Simulation summary

compound  space group  case  method  result  measured
Cd3GeI8  R-3m  +1% biaxial strain in the (0001) plane  r2SCAN+rVV10  theoretical smallest direct gap 2.581 eV  -
tetragonal CsInF2Cl2  P4/mmm, No. 123  -  HSE06 hybrid DFT  theoretical smallest direct gap 5.032 eV; median energy of optical transitions 12.10 eV  -
cubic BAs  -  shear strain of +2.25% between the [110] and [001] directions  GFN1-xTB (tight binding)  theoretical smallest direct gap 3.168 eV  unstrained BAs (zinc blende, F-43m): smallest direct gap 4.12 eV (300 K, spectroscopic ellipsometry)
rhombohedral MgZrO3 (magnesium zirconium oxide)  R-3, No. 148  in the unit cell of MgTiO3  HSE06 hybrid DFT  theoretical smallest direct gap 6.282 eV  -
CuPt-ordered GaAlAs2  R3m, No. 160  ε_biax = +0.75% in the (0001) plane  evGW0@r2SCAN  theoretical smallest direct gap 1.821 eV  -
rhombohedral ScSnSbTe4  R3m, No. 160  -1% uniaxial deformation along [0001]  HSE06 hybrid DFT  theoretical smallest direct gap 0.661 eV  -
orthorhombic Au2CdSiS4  Pmn2_1, No. 31  -  HSE06 hybrid DFT  theoretical smallest direct gap 2.691 eV  -
Cu2SnSSe2  Cmc21  -  HSE06 hybrid DFT  theoretical smallest direct gap 0.486 eV  -
monoclinic Ge5Si3  Cm, No. 8  -  r2SCAN meta-GGA  theoretical smallest direct gap 0.962 eV  -
orthorhombic Ru-Ga compound RuGa2  Fddd, No. 70  ε_biax = +1% in the (100) plane  HSE06 hybrid DFT  theoretical smallest direct gap 1.471 eV; elastic strain energy 3.302 meV per atom; direction-averaged in-plane stress σip (positive for tension) 3.728 GPa  -
cinnabar (HgS)  P3221  -0.8% biaxial strain in the (11-20) plane  mTASK  theoretical smallest direct gap 2.476 eV  unstrained HgS (cinnabar (alpha), P3121): band gap 2.1 eV (direct)
rhombohedral CaSc2ZrO6 (calcium scandium zirconium oxide)  R3, No. 146  -  HISS  theoretical smallest direct gap 7.104 eV  -
monoclinic PbZn3S2Se2  Pm, No. 6  -  DFT-LDA  theoretical smallest direct gap 1.387 eV  -
trigonal ZrHf2S2Se4  P3m1, No. 156  -  optB86b-vdW  theoretical smallest direct gap 0.943 eV  -
rhombohedral NaBiTe2 (sodium bismuth telluride)  R3m, No. 160  -  RS-DDH+SOC  theoretical smallest direct gap 0.934 eV  -
rhombohedral CdZn4S3Te2  R3m, No. 160  P = 2 GPa  r2SCAN+rVV10+SOC  theoretical smallest direct gap 0.556 eV  -
tetragonal GeSiO4  I-4, No. 82  -  HSE06 hybrid DFT  theoretical smallest direct gap 6.852 eV  -
orthorhombic ZnCd4SSe4  Imm2, No. 44  -  DD-RSH-CAM  theoretical smallest direct gap 1.762 eV  -
pyrochlore Lu2Ti2O7  -  ε_biax = +1% in the (001) plane  GGA-PBEsol  theoretical smallest direct gap 2.518 eV  -
hexagonal YAgO2 (yttrium silver oxide)  P6_3/mmc, No. 194  -  M08-SO  theoretical smallest direct gap 6.820 eV  -
orthorhombic Ga3AsN2  Cmc2_1, No. 36  -  DSH  theoretical smallest direct gap 2.472 eV  -
triclinic MgGa2Se3Te  P1, No. 1  +1.5% uniaxial deformation along [010]  DFT-LDA  theoretical smallest direct gap 1.611 eV  -
rhombohedral Na2SrSnBr6 (sodium strontium tin bromide)  R3, No. 146  -  HLE17  theoretical smallest direct gap 4.229 eV  -
K3TeO4Cl  P-43m  -  r2SCAN meta-GGA  theoretical smallest direct gap 3.838 eV  -
orthorhombic B5N3PAs  Imm2, No. 44  shear strain of +2.25% between the [001] and [100] directions  GGA-PBEsol  theoretical smallest direct gap 0.207 eV  -
rhombohedral CsRb2BiF6 (cesium rubidium bismuth fluoride)  R3, No. 146  -  N12  theoretical smallest direct gap 5.292 eV  -
orthorhombic BaH2  -  -  GGA-PBEsol  theoretical smallest direct gap 3.136 eV  -
tetragonal Ag2InBS4  I-4, No. 82  ε_biax = +3% in the (001) plane  sX-LDA  theoretical smallest direct gap 2.087 eV  -
tetragonal SrCu2O2 (strontium copper oxide)  I4_1/amd, No. 141  +0.8% uniaxial deformation along [110]  r2SCAN+D4  theoretical smallest direct gap 2.061 eV  unstrained SrCu2O2 (I41/amd): band gap 3.3 eV
tetragonal MgGa2SiN4  I-42m, No. 121  ε_biax = -3% in the (001) plane  HSE06 hybrid DFT  theoretical smallest direct gap 4.577 eV  -
triclinic CdAl2SeTe3  P1, No. 1  -  HSE06 hybrid DFT  theoretical smallest direct gap 2.502 eV  -
monoclinic RbMgCuSe2 (rubidium magnesium copper selenide)  P2/c, No. 13  in the unit cell of KMgCuSe2  r2SCAN+SOC  theoretical smallest direct gap 2.629 eV  -